First-principles data

Q: What does hybrid DFT (HSE06) give for CoTiO3 in R-3 (remark: not the ground state)?
A: The calculated Eg (direct) is 3.511 eV and the maximum atom-resolved spin moment is 2.684 μB.
Measurements on CoTiO3 (R-3) find an ordered moment of 3.08 μB (ilmenite, for Co, 1.5 K, neutron powder diffraction).

Task: estimate the DFT (r2SCAN) result for monoclinic Mg3WN4 in C2/m.
Answer: calculated Eg (direct) 2.887 eV

Q: What does MN12-SX give for MgCdHgSe3 in C2221 (on the lattice of MgCdHgS3)?
A: The calculated Eg (direct) is 2.386 eV.

Task: estimate the r²SCAN0 result for tetragonal Zn5In2Se8 in I-4m2.
Answer: calculated Eg (direct) 2.861 eV

Task: estimate the HSE03 result for O3-NaCoO2 in R-3m (+1% uniaxial strain along [1-100]).
Answer: calculated Eg (direct) 3.917 eV

Task: estimate the rev-vdW-DF2 result for monoclinic bismuth selenide iodide in P21/m (+0.5% (100) biaxial strain).
Answer: calculated Eg (direct) 1.352 eV
Measurements on BiSeI (Pnma) find a smallest direct gap of 1.39 eV (film, room-temperature photoluminescence peak).

Q: What does evGW0@PBEsol give for hexagonal CaZnOTe in P63mc?
A: The calculated Eg (direct) is 2.799 eV.

Q: What does rVV10 give for C8H6F3NO in P-1 (at 1.5 GPa)?
A: The calculated Eg (direct) is 3.191 eV.

Q: What does DD-r²SCANH give for tetragonal strontium zirconium trioxide in I4/mcm (at a pressure of 6 GPa)?
A: The calculated Eg (direct) is 6.254 eV.

Q: What does r²SCANh give for RaBi2O6 in P-31m (on the lattice of RaSb2O6)?
A: The calculated Eg (direct) is 3.366 eV.

Q: What does GW (G₀W₀@HSE06) give for triclinic ditantalum pentoxide in P-1?
A: The calculated Eg (direct) is 5.762 eV.
As measured, Ta2O5 (Amm2) has a band gap of 4.0 eV (powder, diffuse reflectance).

Task: estimate the GW (G₀W₀@PBEsol) result for tetragonal K2MgCl2I2 in I4/mmm (at a pressure of 1 GPa).
Answer: calculated Eg (direct) 6.059 eV and median energy of optical excitations 10.44 eV

Q: What does hybrid DFT (HSE06) give for Ag3AsO4 in P-43n (at 6 GPa) (remark: doubtful)?
A: The calculated Eg (direct) is 1.274 eV.
Experimentally, Ag3AsO4 (P-43n) at ambient pressure has a band gap of 1.6 eV (powder).

Q: What does DFT-LDA give for Sn3STe2 in Cm?
A: The calculated Eg (direct) is 0.198 eV.

Q: What does DFT-LDA give for zinc-blende magnesium selenide (-3% (001) biaxial strain)?
A: The calculated Eg (direct) is 2.535 eV.
Experiment gives unstrained MgSe (zinc blende, F-43m) a band gap of 4.05 eV (300 K).

Q: What does CAM-B3LYP give for ZrSn2S4Se2 in Cm?
A: The calculated Eg (direct) is 4.549 eV.

Task: estimate the HSEsol result for trigonal GeSi5 in P3m1.
Answer: calculated Eg (direct) 1.423 eV

Q: What does HSE06+D3 give for rhombohedral COSe in R3m?
A: The calculated Eg (direct) is 5.476 eV, the directionally averaged hole effective mass (harmonic mean) is 2.760 m₀, the polycrystalline shear modulus in the Voigt-Reuss-Hill approximation is 2.58 GPa, the Hill Young's modulus EH is 6.47 GPa, the C11 is 6.75 GPa and the C12 is 2.57 GPa.

Q: What does DD-r²SCANH give for trigonal TlSnSbBr6 in P312 (-2.4% (0001) biaxial strain)?
A: The calculated Eg (direct) is 3.325 eV.

Q: What does DFT-LDA give for CaMgHg2Zn3S7 in Cm (at 1.5 GPa)?
A: The calculated Eg (direct) is 1.345 eV.

Task: estimate the DD-r²SCANH result for Al2BAs3 in Imm2 (+0.75% shear strain between [001] and [100]).
Answer: calculated Eg (direct) 1.814 eV

Q: What does SOGGA11-X give for BaHfPb2O6 in P4mm?
A: The calculated Eg (direct) is 4.545 eV.

Q: What does DFT-LDA give for monoclinic NaGaCl3Br in Cm (uniaxial strain ∥ [010]: -3.6%, transverse dimensions constant)?
A: The calculated Eg (direct) is 3.537 eV.

Q: What does DD-r²SCANH give for C14H8N2 in P21 (remark: doubtful: this method may have relaxed the cell to another structure than the given one)?
A: The calculated Eg (direct) is 4.674 eV.

Task: estimate the hybrid DFT (HSE06) result for rhombohedral RbCuF6 in R-3 (fixed CsCuF6 cell) (remark: doubtful: two programs disagree under PBEsol).
Answer: calculated Eg (direct) 2.919 eV

Task: estimate the PBEsol+SOC result for Cs2TeBr6 in Fm-3m (on the lattice of Cs2TeI6).
Answer: calculated Eg (direct) 2.398 eV

Q: What does revTPSS give for rhombohedral KBa2O6I in R-3?
A: The calculated Eg (direct) is 3.710 eV.

Q: What does evGW0@PBEsol give for orthorhombic C2N2Te3 in Pnma (at a pressure of 2 GPa)?
A: The calculated Eg (direct) is 2.707 eV.

Q: What does DFT-LDA give for tetragonal MgZn2O3 in I-4m2 (+2% biaxial strain in (110), no Poisson relaxation)?
A: The calculated Eg (direct) is 1.291 eV.
When MgZn2O3 (alloy, P63mc) is measured, the band gap is 3.99 eV (film, optical transmission).

Q: What does GW (G₀W₀@r²SCAN) give for Cd2Zn2Se3Te in C2 (+1% biaxial strain in the (001) plane)?
A: The calculated Eg (direct) is 1.640 eV.

Task: estimate the revTPSS result for orthorhombic SiI3At in Pmn21.
Answer: calculated Eg (direct) 2.585 eV

Q: What does hybrid DFT (HSE06) give for rhombohedral Pb3Mg2Se5 in R-3m (fixed Pb3Cd2Se5 cell)?
A: The calculated Eg (direct) is 1.104 eV.